When V2Pt in Cmcm is calculated with r2SCAN, the average volume per atom is 14.1 A^3/atom.

We ran r2SCAN on EuPt2Si2 in I4/mmm and found that its average volume per atom is 17.8 A^3/atom.

We ran r2SCAN on LiMg2ZnInO5 in Cm and found that its average volume per atom is 9.9 A^3/atom.

We ran r2SCAN+rVV10 on K2ZnZrSe4 in Fddd and found that its average volume per atom is 30.4 A^3/atom.

When Ti3CH2 in R3m is calculated with r2SCAN, the average volume per atom is 10.1 A^3/atom.

We ran r2SCAN+rVV10 on C40 WSi2 and found that its average volume per atom is 13.3 A^3/atom. As measured, WSi2 (I4/mmm) has a volume of 13.48 Å³/atom (diffraction).

We ran r2SCAN+rVV10 on Ca4GeI4 in C2/m and found that its average volume per atom is 34.7 A^3/atom.

We ran r2SCAN on NaScZr2B5 in P-3m1 and found that its average volume per atom is 13.2 A^3/atom.

When YSF in P63/mmc is calculated with r2SCAN+rVV10, the average volume per atom is 19.6 A^3/atom. As measured, it has a volume of 19.75 Å³/atom (diffraction).

We ran PBEsol on V17S32 in C2/m and found that its average volume per atom is 16.0 A^3/atom.

We ran r2SCAN on LiSn4Se8 in R-3m and found that its average volume per atom is 25.9 A^3/atom.

When Ca3Fe2Te2O12 in I41/acd is calculated with r2SCAN, the average volume per atom is 13.2 A^3/atom.

When AlTaO4 in I41md is calculated with r2SCAN+rVV10, the average volume per atom is 10.2 A^3/atom. In the lab, AlTaO4 (C2/m) shows a volume of 11.73 Å³/atom (diffraction).

We ran r2SCAN+rVV10 on Zn3BeTe4 in P21/m and found that its average volume per atom is 27.1 A^3/atom.

We ran r2SCAN+rVV10 on Mg2Sn2P2Te in R-3m and found that its average volume per atom is 24.5 A^3/atom.

We ran r2SCAN on HfGa2Al in I4/mmm and found that its average volume per atom is 16.7 A^3/atom.